Computed values

Within PBE+D3(BJ), a 2D slab of monoclinic Bi$_3$Sb$_3$Se$_4$Te$_5$ (space group Cm) (2-layer) (remark: doubtful) is found to have an EA of 4.47 eV.
Within GGA-PBE, a 2D slab of ordered Hf$_{0.5}$Zr$_{0.5}$Se$_{0.5}$S$_{1.5}$ is found to have an ionization energy of 6.14 eV.
Within optB88-vdW, a (010)-oriented monoclinic ordered Hf$_{0.5}$Ti$_{0.5}$NbC$_2$ surface (space group C2/m) (4.7 Å thick film) is found to have an electronic density of states near the Fermi level (within about 0.2 eV) of 0.589 states/eV per atom.
Within LDA, Cl6 Cs2 Ta1 (space group No. 139) (remark: doubtful: the average over energy may be far from the value at the Fermi level itself, and can even change the other way) is found to have an electronic density of states near the Fermi level (within about 0.4 eV) of 0.559 states/eV per atom.
Within GGA-PBEsol, a (001)-oriented tetragonal ScLiO$_2$ surface (space group P4$_1$2$_1$2) (8.2 Å thick film) is found to have an ionization energy of 5.07 eV.
Within GGA-PBEsol, a (110)-oriented tetragonal ordered Ta$_{0.5}$Nb$_{0.5}$C surface (space group P4/mmm) (4.5 Å thick film) is found to have a mean distance to the closest neighbouring atom of 2.130 Å, a slab thickness between the outermost nuclei of 2.260 Å and a minimum distance between any two atoms of 2.117 Å.
A neutral Si vacancy (next to 1 Ge and 3 Si) in GeSi3 (space group Amm2) (under +0.75% of biaxial strain in the (11-20) plane, 32-atom cell, Si-rich) was studied in SCAN (remark: doubtful: it includes the strain energy of another functional's geometry), where its E$_{form}$ equals 2.91 eV.
The neutral O vacancy (next to 3 Ru) in orthorhombic IrRu$_2$HfO$_8$ (space group Pmmm) (supercell size: 24 atoms) was studied in GGA-PBE, where its mean radial displacement of the defect's first coordination shell (positive outward) equals 0.095 Å and its maximum host-atom displacement equals 0.207 Å.
a (100)-oriented tetragonal ZrCo$_2$Si$_2$ surface (space group I4/mmm) (7.4 Å thick film) was studied in WC, where its electronic density of states near the Fermi level (within about 0.2 eV) equals 1.006 states/eV per atom.
The neutral Zn vacancy (site 3 of 3) in trigonal ordered Mg$_{0.5}$Zn$_{0.5}$O (space group P3m1) (supercell size: 48 atoms) was studied in r²SCAN, where its mean radial displacement of the defect's first coordination shell (positive outward) equals 0.108 Å and its maximum host-atom displacement equals 0.135 Å.
When In0.5Ga0.5N (alloy, wurtzite, P63mc) is measured, the band gap is 1.75 eV (film, 295 K, optical absorption). trigonal ordered In$_{0.5}$Ga$_{0.5}$N (space group P3m1) was studied in PBE+D3(BJ), where its theoretical minimum direct band gap equals 0.373 eV.
Within LDA, the (010) surface of TiTaCoAl3 (space group Amm2) (7.3 Å film) is found to have a workfunction of 4.34 eV.
In experiments on Ta2MgO6 (P42/mnm), the optical gap is 4.28 eV (at an unstated temperature, from the absorption edge in transmission, on a single crystal). tetragonal Ta$_2$MgO$_6$ (space group P4$_2$/mnm) was studied in LDA, where its theoretical band gap E$_g$ equals 2.81 eV.
Within GGA-PBEsol, a (110)-oriented tetragonal PtRh surface (space group P4/mmm) (3.8 Å thick film) is found to have an electronic density of states near the Fermi level (within about 0.2 eV) of 1.800 states/eV per atom.
A B-on-C substitution (site 1 of 4) in trigonal ordered Sn$_{1.5}$Ge$_{0.5}$C (space group P3m1) (dopant: B, 25%) was studied in rev-vdW-DF2, where its lattice parameter a equals 3.787 Å, its cell length c equals 19.70 Å, its mean distance between the dopant and its 4 nearest neighbours equals 2.272 Å and its relative variation of the volume per atom equals 1.549 %.
Within RPBE, a (100)-oriented monoclinic SnZnO$_3$ surface (space group C2/m) (6.3 Å thick film) is found to have an EA of 5.34 eV.